{"compound": "trigonal CdMg7S6Te2", "space_group": "P3m1, #156", "method": "PET-OMat-S (machine-learned potential)", "remark": "without LO-TO splitting", "top optical phonon [cm-1]": 381}
{"compound": "NaCl-type SnSe", "method": "PBEsol", "remark": "doubtful; without LO-TO splitting", "top optical phonon [cm-1]": 38}
{"compound": "hexagonal HgBi2", "space_group": "P6/mmm, #191", "method": "PET-OMAD-S (machine-learned potential)", "remark": "without LO-TO splitting", "top optical phonon [cm-1]": 91}
{"compound": "InP", "system": "(001) biaxial strain, ε = -1%", "measured": "unstrained InP (zinc blende, F-43m): highest zone-centre phonon 302 cm⁻¹ (confocal micro-Raman)", "method": "LDA", "remark": "without LO-TO splitting", "top optical phonon [cm-1]": 313}
{"compound": "BN", "space_group": "P-6m2", "system": "+1% uniaxial strain along [11-20]", "measured": "unstrained BN (hexagonal, AA' stacking, P63/mmc): highest zone-centre phonon 1366 cm⁻¹ (Raman spectroscopy)", "method": "GFN1-xTB (tight binding)", "remark": "without LO-TO splitting", "top optical phonon [cm-1]": 1242}
{"compound": "tetragonal W2MoGe3Si3", "space_group": "I4mm, #107", "method": "PET-MAD-S 1.6 (machine-learned potential)", "remark": "without LO-TO splitting", "top optical phonon [cm-1]": 424}
{"compound": "orthorhombic Li8BaSrB4O12", "space_group": "Cmmm, #65", "method": "MACE-MPA-0 (machine-learned potential)", "remark": "without LO-TO splitting", "top optical phonon [cm-1]": 1263}
{"compound": "rhombohedral Cu2Zn3O5", "space_group": "R3m, #160", "method": "MACE-MPA-0 (machine-learned potential)", "remark": "without LO-TO splitting", "top optical phonon [cm-1]": 502}
{"compound": "h-BN-type MgO", "system": "(11-20) biaxial strain, ε = -0.8%", "measured": "unstrained MgO (rocksalt, Fm-3m): highest zone-centre phonon 396.5 cm⁻¹ (single crystal, 295 K, infrared reflectance)", "method": "PET-OMat-S (machine-learned potential)", "remark": "without LO-TO splitting", "top optical phonon [cm-1]": 536}
{"compound": "trigonal ZnSiN2", "space_group": "P3m1, #156", "system": "under 9 GPa", "method": "PBE+D2", "remark": "without LO-TO splitting", "top optical phonon [cm-1]": 1044}
{"compound": "B2 CaHg", "method": "r²SCAN", "remark": "without LO-TO splitting", "top optical phonon [cm-1]": 124}
{"compound": "LiBr", "system": "two-dimensional crystal, under an in-plane biaxial strain of +3.2%", "method": "PET-OMat-S (machine-learned potential)", "remark": "without LO-TO splitting", "top optical phonon [cm-1]": 311}
{"compound": "trigonal LiNbO3", "system": "(10-10) biaxial strain, ε = -1%", "measured": "unstrained LiNbO3 (R-3): highest zone-centre phonon 738 cm⁻¹ (powder, Raman scattering)", "method": "PBEsol", "remark": "without LO-TO splitting", "top optical phonon [cm-1]": 883}
{"compound": "tetragonal SrAl2NbO6", "space_group": "P4/mmm, #123", "method": "MACE-MPA-0 (machine-learned potential)", "remark": "without LO-TO splitting", "top optical phonon [cm-1]": 832}
{"compound": "tetragonal Pb2TiSnO6", "space_group": "I4mm, #107", "method": "MACE-MPA-0 (machine-learned potential)", "remark": "without LO-TO splitting", "top optical phonon [cm-1]": 724}
{"compound": "rhombohedral ZnGeTi2O6", "space_group": "R3, #146", "method": "PBE", "remark": "without LO-TO splitting", "top optical phonon [cm-1]": 647}
{"compound": "rhombohedral Ga2AlN3", "space_group": "R3, #146", "method": "PBE", "remark": "without LO-TO splitting", "top optical phonon [cm-1]": 676}
{"compound": "tetragonal SnSi2", "space_group": "I-4m2, #119", "method": "MACE-MPA-0 (machine-learned potential)", "remark": "without LO-TO splitting", "top optical phonon [cm-1]": 371}
{"compound": "tetragonal Y2ScGaN4", "space_group": "P4mm, #99", "system": "cell parameters taken from Y2ScInN4", "method": "r²SCAN", "remark": "without LO-TO splitting", "top optical phonon [cm-1]": 685}
{"compound": "cubic Mg2TlZn", "space_group": "F-43m, #216", "method": "PET-MAD-S 1.6 (machine-learned potential)", "remark": "without LO-TO splitting", "top optical phonon [cm-1]": 212}
{"compound": "berndtite (SnS2)", "space_group": "P-3m1, #164", "measured": "highest zone-centre phonon 339 cm⁻¹ (single crystal, room-temperature far-infrared reflectivity)", "method": "PBE+D3(BJ)", "remark": "without LO-TO splitting", "top optical phonon [cm-1]": 333}
{"compound": "cubic Mg4SnSiO8", "space_group": "F-43m, #216", "method": "optB88-vdW", "remark": "without LO-TO splitting", "top optical phonon [cm-1]": 755}
{"compound": "SnPtSe2S2", "system": "sheet, +4.5% biaxial strain in its plane", "method": "PBE", "remark": "without LO-TO splitting", "top optical phonon [cm-1]": 304}
{"compound": "tetragonal Zr3GeO8", "space_group": "P-4m2, #115", "method": "rigid-ion Morse (force field)", "remark": "doubtful; without LO-TO splitting", "top optical phonon [cm-1]": 935}